Calculated properties

## Pb6SSeTe4 (No. 8), -3% (100) biaxial strain
r2SCAN+rVV10 results
computed lowest direct bandgap: 0.599 eV

## molybdenum(VI) oxide-II (No. 11)
r2SCAN results
computed lowest direct bandgap: 3.138 eV
lab value: MoO3 (orthorhombic alpha-MoO3, Pnma): smallest direct gap 3.2 eV (nanostructure, diffuse reflectance spectroscopy)

## Cs2KCoC6N6 (Fm-3m)
r2SCAN results
computed lowest direct bandgap: 4.914 eV

## MgZn3Hg2S2Se4 (No. 8)
PBEsol results
computed lowest direct bandgap: 0.486 eV

## Ba2HfOS3 (Immm), -1% biaxial strain in the (001) plane
evGW0@r2SCAN results
computed lowest direct bandgap: 3.145 eV

## 15R-silicon carbide (No. 160), uniaxial strain ∥ [1-100]: +1.6%, transverse dimensions constant
GFN1-xTB (tight binding) results
computed lowest direct bandgap: 3.083 eV
lab value: unstrained SiC (cubic, F-43m): smallest direct gap 6.0 eV (300 K)

## SnTeS4 (No. 2), -1% (100) biaxial strain
vdW-DF-cx results
computed lowest direct bandgap: 0.869 eV

## Ag7Zr6F31 (No. 148), -1% [11-20] uniaxial strain
DD-r2SCANH results
computed lowest direct bandgap: 6.756 eV

## Ga2Al3InN6 (No. 1)
WC results
computed lowest direct bandgap: 2.074 eV

## Ta3NbO10 (Cm), +1.6% biaxial strain in the (001) plane, other dimensions held
vdW-DF3-opt2 results
computed lowest direct bandgap: 1.871 eV

## Ag2HfSe3 (No. 12), under an applied pressure of 2 GPa
HSE06 results
computed lowest direct bandgap: 1.554 eV

## ordered Zn0.375Cd0.625S (No. 6)
WC results
computed lowest direct bandgap: 1.148 eV

## PZO (No. 11)
HSE06 results
computed lowest direct bandgap: 4.201 eV

## MgCu2SiS4 (No. 121)
HSE06 results
computed lowest direct bandgap: 3.000 eV
harmonic average of the effective mass of holes over crystal directions: 0.689 m_0
lab value: MgCu2SiS4 (Pmn21): band gap 3.2 eV (powder, UV/Vis/NIR diffuse reflectance)

## InHF2 (No. 194)
HSE06 results
computed lowest direct bandgap: 4.370 eV
harmonic average of the effective mass of holes over crystal directions: 2.165 m_0
polycrystalline shear modulus in the Voigt-Reuss-Hill approximation: 3.22 GPa
Young's modulus (Voigt–Reuss–Hill average): 9.17 GPa
elastic modulus C11: 24.78 GPa
elastic modulus C12: 17.17 GPa

## Ba2LaSbO6 (Fm-3m), on the lattice of Ba2TbSbO6
r2SCAN0 results
computed lowest direct bandgap: 7.214 eV

## C4H7BrClNS2 (No. 9)
HLE16 results
computed lowest direct bandgap: 2.160 eV

## Sn6H16O4P2 (No. 2)
LDA results
computed lowest direct bandgap: 2.014 eV

## C17H15NO4 (P1), -2% biaxial strain in the (001) plane
B3LYP results
computed lowest direct bandgap: 3.708 eV

## Ba3Sr2ZnO6 (No. 5)
HSE06 results
computed lowest direct bandgap: 4.193 eV

## SnGe12Si (No. 160), under an applied pressure of 8 GPa
HSE06 results
computed lowest direct bandgap: 0.502 eV

## Ba3Mg2Cu2Bi4 (P-3m1), -2% biaxial strain in the (0001) plane
HSE06 results
computed lowest direct bandgap: 0.532 eV

## Y4C3 (No. 220)
evGW@r2SCAN results
computed lowest direct bandgap: 0.953 eV

## hafnia (No. 137)
WC results
computed lowest direct bandgap: 4.744 eV
lab value: HfO2 (monoclinic, P21/c): smallest direct gap 5.61 eV (powder, 300 K, diffuse reflectance)